Simulation summary

rhombohedral MnSnTe2 (R-3m) by r2SCAN+rVV10 (remark: without LO-TO splitting) → highest zone-center phonon 154 cm⁻¹
tetragonal magnesium tin nitride (I-42d) by DFT-r2SCAN (remark: without LO-TO splitting) → highest zone-center phonon 657 cm⁻¹
monoclinic RbHgF5 (C2/m) by DFT-r2SCAN (remark: without LO-TO splitting) → highest zone-center phonon 607 cm⁻¹
monoclinic CuZnF4 (C2/c) by DFT-r2SCAN (remark: without LO-TO splitting) → highest zone-center phonon 533 cm⁻¹
trigonal CaAl12Si4O27 (P-3) by DFT-r2SCAN (remark: without LO-TO splitting) → highest zone-center phonon 985 cm⁻¹
trigonal CaRu2O6 (P-31m) by PBEsol+U (remark: without LO-TO splitting) → highest zone-center phonon 653 cm⁻¹
orthorhombic Lu(OH)2Cl (Pnma) by r2SCAN+rVV10 (remark: without LO-TO splitting) → highest zone-center phonon 3708 cm⁻¹
hexagonal europium(III) perchlorate (P6_3/m) by PBEsol+U (remark: without LO-TO splitting) → highest zone-center phonon 1287 cm⁻¹
In4Se3S (Pmn21) by r2SCAN+rVV10 (remark: has imaginary modes; without LO-TO splitting) → highest zone-center phonon 313 cm⁻¹
monoclinic P2Se2O9 (Cc) by DFT-r2SCAN (remark: without LO-TO splitting) → highest zone-center phonon 1150 cm⁻¹
Ba3Y4O9 (R32) by DFT-r2SCAN (remark: without LO-TO splitting) → highest zone-center phonon 663 cm⁻¹
orthorhombic Sr4CoSbO8 (Cmmm) by r2SCAN+U (remark: has imaginary modes; without LO-TO splitting) → highest zone-center phonon 763 cm⁻¹
orthorhombic silver tantalate (Pnma) by DFT-r2SCAN (remark: has imaginary modes; without LO-TO splitting) → highest zone-center phonon 928 cm⁻¹
monoclinic Bi2GeO5 (C2/c) by DFT-r2SCAN (remark: without LO-TO splitting) → highest zone-center phonon 786 cm⁻¹
tetragonal lead-tin yellow type I (P4_2/mbc) by DFT-r2SCAN (remark: without LO-TO splitting) → highest zone-center phonon 615 cm⁻¹
monoclinic Gd11Y5O24 (C2) by DFT-r2SCAN (remark: without LO-TO splitting) → highest zone-center phonon 573 cm⁻¹
monoclinic K2ZrGe2O7 (C2/c) by DFT-r2SCAN (remark: without LO-TO splitting) → highest zone-center phonon 884 cm⁻¹
2H-silver gallium oxide by DFT-r2SCAN (remark: without LO-TO splitting) → highest zone-center phonon 699 cm⁻¹; vs lab value: AgGaO2 (3-layer polytype, R-3m): highest zone-centre phonon = 674 cm⁻¹ (powder, Raman)
monoclinic Li4RuTcO6 (C2) by DFT-r2SCAN (remark: without LO-TO splitting) → highest zone-center phonon 687 cm⁻¹
monoclinic MnVP2O7 (C2) by r2SCAN+U (remark: without LO-TO splitting) → highest zone-center phonon 1118 cm⁻¹
cubic potassium hexabromoplatinate (Fm-3m) by r2SCAN+rVV10 (remark: has imaginary modes; without LO-TO splitting) → highest zone-center phonon 239 cm⁻¹; vs lab value: highest zone-centre phonon = 251 cm⁻¹ (cubic, powder, infrared and INS)
tetragonal GdBi2O4I (P4/mmm) by DFT-r2SCAN (remark: without LO-TO splitting) → highest zone-center phonon 524 cm⁻¹
orthorhombic barium bromide by r2SCAN+rVV10 (remark: without LO-TO splitting) → highest zone-center phonon 137 cm⁻¹
cubic KTl2MoF6 (Fm-3m) by r2SCAN+U (remark: has imaginary modes; without LO-TO splitting) → highest zone-center phonon 545 cm⁻¹